Computed values

| crystal | space group | method | remark | highest optical phonon frequency at Γ [cm⁻¹] | measured |
|---|---|---|---|---|---|
| rhombohedral NbTiCdAgO6 | R3, rhombohedral | hybrid DFT (HSE06) | without LO-TO splitting | 860 | - |
| monoclinic Ca5B3O9F | Cm, monoclinic | DFT (r2SCAN) | without LO-TO splitting | 1341 | - |
| CsReO4 | I41/a | r2SCANh | without LO-TO splitting | 1021 | - |
| monoclinic B3O2F5 | Cc, monoclinic | DFT (r2SCAN) | without LO-TO splitting | 1463 | - |
| monoclinic ordered Cd0.5Zn0.5S2 | P2_1/c, monoclinic | HSEsol | without LO-TO splitting | 528 | - |
| monoclinic V5MnO12 | P2/c, monoclinic | r2SCAN+U | without LO-TO splitting | 830 | - |
| tetragonal MgAc2O4 | I4/mmm, tetragonal | DFT (r2SCAN) | without LO-TO splitting | 666 | - |
| V2O5 | P4/n | r2SCAN+U | without LO-TO splitting | 1032 | V2O5 (Pmmn): highest zone-centre phonon 992 cm⁻¹ (Raman spectroscopy) |
| cubic Cd2Nb2O7 (cadmium pyroniobate) | Fd-3m, cubic | hybrid DFT (HSE06) | without LO-TO splitting | 906 | - |
| pseudowollastonite (calcium metasilicate) | C2/c, monoclinic | PBE0 | without LO-TO splitting | 1178 | - |
| rhombohedral TaInO3 | R-3, rhombohedral | r2SCANh | without LO-TO splitting | 775 | - |
| YTiRuO6 | C2/m | DFT (r2SCAN) | without LO-TO splitting | 706 | - |
| tetragonal La2GeP2O2 | P-4m2, tetragonal | r2SCANh | without LO-TO splitting | 481 | - |
| tetragonal Ti2LuLaO5S2 | I4mm, tetragonal | DFT (r2SCAN) | without LO-TO splitting | 887 | - |
| triclinic Ti3HfCa4Si4O20 | P-1, triclinic | PBE0 | without LO-TO splitting | 1045 | - |
| trigonal TaTiLaO6 | P312, trigonal | DFT (r2SCAN) | without LO-TO splitting | 757 | - |
| monoclinic TiZr15Zn16N32 | Pm, monoclinic | DFT (r2SCAN) | without LO-TO splitting | 750 | - |
| triclinic Nb4TiZr3O12N4 | P1, triclinic | hybrid DFT (HSE06) | without LO-TO splitting | 828 | - |
| Ba3HfNb4O15 | P4bm | DFT (r2SCAN) | without LO-TO splitting | 881 | - |
| rhombohedral ordered Mg0.5Cd0.5O | R-3m, rhombohedral | r2SCANh | without LO-TO splitting | 528 | - |
| NaVO3 | Cc | DFT (r2SCAN) | without LO-TO splitting | 938 | - |
| orthorhombic In3Mg3Pb3Na2KSe12 | Imma, orthorhombic | DFT (r2SCAN) | without LO-TO splitting | 279 | - |
| NaCaBr5 | Pnma | HSEsol | without LO-TO splitting | 234 | - |
| orthorhombic AlTaO4 (aluminum tantalate) | Cmmm, orthorhombic | DFT (r2SCAN) | without LO-TO splitting | 859 | - |